{"formula": "monoclinic ordered Bi2S1.5Te1.5", "sg": "No. 8", "case": "+1.6% biaxial strain in the (100) plane", "xc": "PBE+D3(BJ)", "atomic volume [Å^3/atom]": 29.7}
{"formula": "hexagonal BaGdN7Si4", "sg": "No. 186", "xc": "PBE+U", "atomic volume [Å^3/atom]": 12.5}
{"formula": "monoclinic CdMnSe2", "sg": "No. 8", "xc": "MACE-MPA-0 (machine-learned potential)", "atomic volume [Å^3/atom]": 28.3}
{"formula": "tetragonal N5TaW4", "sg": "No. 87", "case": "at 3 GPa", "xc": "PET-OMat-S (machine-learned potential)", "atomic volume [Å^3/atom]": 10.5}
{"formula": "rhombohedral CSi", "sg": "No. 160", "xc": "optB88-vdW", "atomic volume [Å^3/atom]": 15.5, "experimental value": "CSi (P3m1): volume = 10.35 Å³/atom (diffraction)"}
{"formula": "rock-salt InN", "sg": "Fm-3m", "xc": "PBE+D3(BJ)", "atomic volume [Å^3/atom]": 12.7, "experimental value": "InN (P63mc): volume = 15.39 Å³/atom (diffraction)"}
{"formula": "rhombohedral ErSe2Tl", "sg": "No. 166", "xc": "PET-OMat-S (machine-learned potential)", "atomic volume [Å^3/atom]": 29.1}
{"formula": "orthorhombic HfN4NbTi2", "sg": "No. 25", "case": "at 6 GPa", "xc": "PBEsol", "atomic volume [Å^3/atom]": 10.0}